When unstrained YNbO4 (C2/c) is measured, the volume is 12.22 Å³/atom (diffraction). DFT-PBEsol predicts that yttrium niobate (space group P2_1/c, No. 14) ((100) plane strained biaxially by -1.5%) has an average volume per atom of 12.7 Å³ per atom.
When WSi2 (I4/mmm) is measured, the volume is 13.48 Å³/atom (diffraction). SevenNet-0 (machine-learned potential) gives tungsten disilicide (space group Fm-3m, No. 225) an average volume per atom of 16.9 Å³ per atom.
DFT-PBEsol gives ordered GeSe0.5Te0.5 (space group P3m1, No. 156) (+1.5% [11-20] uniaxial strain, lateral dimensions fixed) a calculated Eg (direct) of 0.406 eV.
DFT-PBEsol predicts that GeSi2N4 (space group Pm, No. 6) (at 6 GPa) has a maximum first-shell bond length around silicon of 1.758 Å and a volume strain εV of -2.530 %.
r2SCAN+rVV10 predicts that TaZrF6 (space group I4/mmm, No. 139) has an electronic density of states near the Fermi level (within about 0.4 eV) of 0.764 states/eV per atom, an elastic stiffness constant C11 of 135.1 GPa, an elastic stiffness constant C12 of 156.7 GPa, an elastic stiffness constant C13 of 21.31 GPa, an elastic stiffness constant C33 of 269.9 GPa and an elastic stiffness constant C44 of -10.36 GPa.
PET-OMat-S (machine-learned potential) gives Al4CuRh (space group P4/mmm, No. 123) an elastic stiffness constant C44 of 43.19 GPa, a Poisson's ratio νH in the Hill approximation of 0.318, a longitudinal sound velocity vl (polycrystalline) of 6.085 km/s, a speed of sound (shear waves, polycrystal) of 3.143 km/s and a Debye temperature ΘD from the average sound velocity of 409.5 K.
DFT (LDA) predicts that WIn6O12 (space group R-3, No. 148) has an effective mass of electrons of 0.25 m_0.
Experimentally, unstrained CuAlS2 (I-42d) has a hole mass of 1.1 m_e (single crystal, heavy holes, topmost valence band V1, from exciton translation mass 1.0-1.3, exciton reflectivity analysis). DFT-PBE predicts that chalcopyrite copper aluminum disulfide (+3% axial strain in the [100] direction) has an orientationally averaged effective hole mass (harmonic average) of 0.736 m_0, an E(ε) − E(0) of 3.139 meV per atom and a σ (uniaxial, tension positive) of 1.860 GPa.
optB88-vdW predicts that Si2SeCTe5 (space group P3m1) has an electronic density of states near the Fermi level (within about 0.2 eV) of 0.117 states/eV per atom.
DFT-PBEsol predicts that Ni3Si (space group Pm-3m) has an average volume per atom of 10.4 Å³ per atom.
PET-OMAD-S (machine-learned potential) gives Sn2CuPt (space group P-3m1, No. 164) ((0001) plane strained biaxially by +0.8%) an average volume per atom of 19.4 Å³ per atom.
PBE+U gives Nb4Mn2Na2O13 (space group C2/m, No. 12) an average volume per atom of 14.5 Å³ per atom.
DFT-PBEsol predicts that ordered AlP0.5As0.5 (space group R3m, No. 160) has a calculated Eg (direct) of 2.101 eV.
DFT-PBEsol gives a sheet of PtPdSe2S2 (uniaxially strained by +2.25% along a shortest lattice vector) a CBM depth below vacuum of 4.27 eV.
revPBE predicts that Co2ZrSi6 (space group P-3m1) (+2% biaxial strain in the (11-20) plane) has a calculated band gap of 0.00 eV.
DFT-PBE gives Zr9Mo4Ni (space group P63/mmc) an average volume per atom of 20.2 Å³ per atom.
revTPSS gives ordered SnS1.75Se0.25 (space group R3m, No. 160) an effective mass of electrons of 0.43 m_0.
PW91 predicts that W2CoAl5 (space group P4/mmm) (+0.5% uniaxial strain along [100]) has an electronic density of states near the Fermi level (within about 0.2 eV) of 0.410 states/eV per atom, a degree of spin polarisation around EF of -54.21 %, a maximum site-projected spin moment of 1.241 μ_B, an E(ε) − E(0) of 0.169 meV per atom and a σ (uniaxial, tension positive) of 0.740 GPa.
DFT-PBEsol predicts that Bi4NO4Br (space group C2/m, No. 12) (-3% axial strain in the [010] direction) has a maximum first-shell bond length around oxygen of 2.464 Å and a mean ε_trans of 0.964 %.
DFT-PBEsol gives B6N5As (space group Cm, No. 8) a calculated Eg (direct) of 0.999 eV.
DFT-PBE gives NbTiO4 (space group P-4m2, No. 115) (at 7.5 GPa) a volume strain εV of -4.644 %.
DFT-PBE gives MoV3O6 (space group R3, No. 146) (remark: doubtful) an average volume per atom of 10.1 Å³ per atom.
optB88-vdW predicts that AgAl (space group C2/m, No. 12) ((100) plane strained biaxially by +1%) has an electronic density of states near the Fermi level (within about 0.2 eV) of 0.370 states/eV per atom and a mean carrier speed at the Fermi energy of 9.644 10⁵ m/s.
MACE-MPA-0 (machine-learned potential) gives VHfO4 (space group P-42_1m, No. 113) ((001) plane strained biaxially by +2%) an E(ε) − E(0) of 6.094 meV per atom and an average in-plane normal stress (+ tensile, − compressive) of 3.913 GPa.
PBE+U gives AlGd2Ge3 (space group Pnma, No. 62) a formation energy per atom of -0.63 eV per atom.
DFT-PBE predicts that PdMgF4 (space group Cmmm, No. 65) ((010) plane strained biaxially by +1%) has a maximum first-shell bond length around fluorine of 2.211 Å and an ε⊥ (normal to the (010) plane) of -1.034 %.
In the lab, FeSe2 (Pnnm) shows a band gap of 0.9 eV. LDA+U predicts that marcasite-type iron diselenide has a calculated band gap of 0.90 eV.
WC gives ordered Ta0.5Nb0.5P (space group P-6m2, No. 187) (remark: doubtful) an electronic density of states near the Fermi level (within about 0.2 eV) of 0.667 states/eV per atom.
PBE0@PBE gives SnSi4C5 (space group P3m1) a calculated band gap of 2.32 eV.
SevenNet-0 (machine-learned potential) gives NbHfSr2O6 (space group P4/mmm, No. 123) a wavenumber of the lowest-lying optical phonon at the Brillouin zone centre (negative if imaginary) of 43.47 cm^-1.
SevenNet-0 (machine-learned potential) predicts that FeI3O9 (space group P6_3, No. 173) (+2.4% axial strain in the [0001] direction) (remark: not the ground state) has an E(ε) − E(0) of 0.599 meV per atom and a σ (uniaxial, tension positive) of 0.466 GPa.
DFT-PBEsol predicts that Ca3SiSe (space group Imma, No. 74) ((001) plane strained biaxially by -3%) (remark: doubtful: the gap is so narrow that the bands may be inverted) has an effective mass of electrons of 0.57 m_0.